DFT results

[r2SCAN] NiCuAl2 (P4/mmm): Debye temperature from elastic constants = 513.2 K
[PBEsol] BaAgTeF (P4/nmm): Debye temperature from elastic constants = 188.6 K
[r2SCAN] HfZrCN (P3m1): Debye temperature from elastic constants = 557.9 K
[revPBE] Ge3C (P-4m2): Debye temperature from elastic constants = 417.3 K
[PBEsol] AlH3 (R-3c), at 10 GPa: Debye temperature from elastic constants = 1040 K
[PBEsol] In2AlP3 (I-4m2): Debye temperature from elastic constants = 342.6 K
[PBEsol] chalcopyrite lithium gallium ditelluride (I-42d): Debye temperature from elastic constants = 175.6 K
[PBEsol] SrGaSnH (P3m1), under biaxial strain of +0.8% in the (0001) plane: Debye temperature from elastic constants = 293.1 K
[r2SCAN] PdCuSn2 (P-3m1): Debye temperature from elastic constants = 249.8 K
[r2SCAN] IrCu (P-6m2): Debye temperature from elastic constants = 341.2 K
[r2SCAN] ScRu (Pm-3m), cell parameters taken from TiRu: Debye temperature from elastic constants = 431.9 K
[PBEsol] GaBPSb (P3m1), -1.5% axial strain in the [0001] direction: Debye temperature from elastic constants = 442.6 K
[PBEsol] defect chalcopyrite zinc selenogallate: Debye temperature from elastic constants = 258.0 K
[PBEsol] Ga4P3As (P-4m2): Debye temperature from elastic constants = 404.0 K
[PBEsol] BaAlSiH (P3m1): Debye temperature from elastic constants = 389.6 K
[PBEsol] TiRhNiAl (P4mm): Debye temperature from elastic constants = 412.8 K
[PBEsol] HfSiC2 (P-4m2), under biaxial strain of +1% in the (001) plane: Debye temperature from elastic constants = 343.4 K
[PBEsol] fergusonite LaNbO4 (C2/c), at 8 GPa: Debye temperature from elastic constants = 460.5 K
[r2SCAN] NbRu2Ir (P4/mmm): Debye temperature from elastic constants = 460.6 K
[PBEsol] wurtzite beryllium selenide (P63mc): Debye temperature from elastic constants = 449.8 K
[PET-OMAD-S (machine-learned potential)] CaPd2P2 (Fmmm): Debye temperature from elastic constants = 373.5 K; vs measured: CaPd2P2 (I4/mmm): Debye temperature = 278 K (single crystal, calorimetric, relaxation calorimetry)
[PBEsol] ZrNbSi2 (R-3m): Debye temperature from elastic constants = 408.5 K
[GFN1-xTB (tight binding)] Ag2BrCl (P4/mmm): Debye temperature from elastic constants = 144.6 K
[PBEsol] ZrSiC2 (P3m1): Debye temperature from elastic constants = 481.2 K
[PBEsol] Ca2Pd2Mg (Immm): Debye temperature from elastic constants = 279.6 K
[PBEsol] PbHg2 (P6/mmm): Debye temperature from elastic constants = 79.01 K
[LDA] LaSc3As4 (Pm-3m): Debye temperature from elastic constants = 364.1 K
[PBEsol] wurtzite zinc(II) sulfide (P63mc): Debye temperature from elastic constants = 352.5 K; vs measured: ZnS (phase not stated): Debye temperature = 336 K
[PBE] Sc4SeN3 (Pm-3m): Debye temperature from elastic constants = 672.8 K
[PBEsol] Rb2IF (P4/mmm): Debye temperature from elastic constants = 141.1 K
[PBEsol] AlB2-type niobium diboride: Debye temperature from elastic constants = 880.5 K; vs measured: Debye temperature = 606 K (calorimetric, low-temperature heat capacity)
[PBEsol] Hf2Au (I4/mmm): Debye temperature from elastic constants = 245.6 K